With DFT (PBEsol), we obtain for MgTiNi2 (Fm-3m, no. 225) (remark: without LO-TO splitting) a highest zone-center phonon frequency of 337 cm-1. With PET-MAD-S 1.6 (machine-learned potential), we obtain for Li2BaSbP (I4mm, no. 107) (remark: without LO-TO splitting) a highest zone-center phonon frequency of 363 cm-1. With DFT (PBEsol), we obtain for ordered Cs0.5Na0.5AgTe (P-3m1, no. 164) (remark: without LO-TO splitting) a highest zone-center phonon frequency of 156 cm-1. With r2SCAN+D3(BJ), we obtain for FrLiHgS2 (I-4m2, no. 119) (shear strain of +2.25% between the [110] and [001] directions) (remark: without LO-TO splitting) a highest zone-center phonon frequency of 307 cm-1. Calculations on PtCu3 (C2/m, no. 12) with MACE-MPA-0 (machine-learned potential) (remark: without LO-TO splitting) yield a highest zone-center phonon frequency of 226 cm-1. Calculations on SrCr2C2 (I4/mmm) (+1% biaxial strain in the (001) plane, other dimensions held) with r2SCAN meta-GGA (remark: without LO-TO splitting) yield a highest zone-center phonon frequency of 563 cm-1. With DFT (PBEsol), we obtain for CaIn2O4 (Fd-3m, no. 227) ((001)-plane biaxial strain: -3.6%) (remark: without LO-TO splitting) a highest zone-center phonon frequency of 594 cm-1. With vdW-DF3-opt1, we obtain for ordered ZrS1.5Se0.5 (Pm, no. 6) (remark: without LO-TO splitting) a highest zone-center phonon frequency of 318 cm-1. With DFT (PBEsol), we obtain for RbLiTeI6 (P312, no. 149) (remark: without LO-TO splitting) a highest zone-center phonon frequency of 242 cm-1. With MACE-MPA-0+D3(BJ) (machine-learned potential), we obtain for BaSr2NiO4 (C2/c, no. 15) (remark: without LO-TO splitting) a highest zone-center phonon frequency of 523 cm-1. As measured, unstrained P (orthorhombic A17 black phosphorus, Cmce) has a highest zone-centre phonon of 467 cm⁻¹ (Raman). With optPBE-vdW, we obtain for black P (Cmce) (+1.5% shear strain between [100] and [001]) (remark: without LO-TO splitting) a highest zone-center phonon frequency of 451 cm-1. Calculations on Ga2AlAsBi2 (P3m1, no. 156) with DFT (PBEsol) (remark: without LO-TO splitting) yield a highest zone-center phonon frequency of 335 cm-1.